Benchmark for cubic K2PtBr6 (Fm-3m)

Density. Calculations give 4.484 g/cm³ with DFT (r2SCAN), 4.62 g/cm³ with rev-vdW-DF2, 4.65 g/cm³ with r²SCAN+D3 and 4.67 g/cm³ with r²SCAN+rVV10. Experiment gives 4.66 g/cm³ (297 K).

Volume. Calculations give 29.69 Å³/atom with r²SCAN+rVV10, 29.88 Å³/atom with r²SCAN+D3, 29.21 Å³/atom with SevenNet-0+D3(BJ) (machine-learned potential), 31.06 Å³/atom with PET-MAD-S 1.6 (machine-learned potential), 32.75 Å³/atom with PET-OMat-S (machine-learned potential), 30.97 Å³/atom with DFT (r2SCAN), 29.89 Å³/atom with DFT-PBEsol, 30.08 Å³/atom with rev-vdW-DF2, 27.45 Å³/atom with DFT (LDA) and 32.76 Å³/atom with DFT-PBE. In the lab it is 30.80 Å³/atom (diffraction).

C12. Calculations give 15.6 GPa with r²SCAN+rVV10. Experiment gives 12 GPa (Brillouin scattering / ultrasonics).

Bulk modulus. Calculations give 15.7 GPa with DFT (r2SCAN) and 20 GPa with r²SCAN+rVV10. In the lab it is 15.2 GPa (Brillouin scattering / ultrasonics).

C44. Calculations give 12.6 GPa with r²SCAN+rVV10. Measurements give 8.5 GPa (Brillouin scattering / ultrasonics).